DFT (PBE) run on simple cubic arsenic finished: bulk modulus = 79 GPa [experiment: As (R-3m): bulk modulus = 59 GPa]
GFN1-xTB (tight binding) run on ordered AgCl₀.₈Br₀.₂ (I4/mmm) finished: bulk modulus = 59 GPa
PET-OMat-S (machine-learned potential) run on beta-silicon carbide finished: bulk modulus = 210 GPa [experiment: bulk modulus = 225 GPa (zinc blende (3C, beta), quoted earlier experiment)]
DFT (PBEsol) run on Zn₂Cd₂SeTe₃ (C2) finished: bulk modulus = 48 GPa